NH4CdCl3-type RbSnI3: calculated and measured properties

Volume: measured: 41.84 Å³/atom (diffraction) | calculated: HSE06+D3 39.63 Å³/atom; r2SCAN+rVV10 41.26 Å³/atom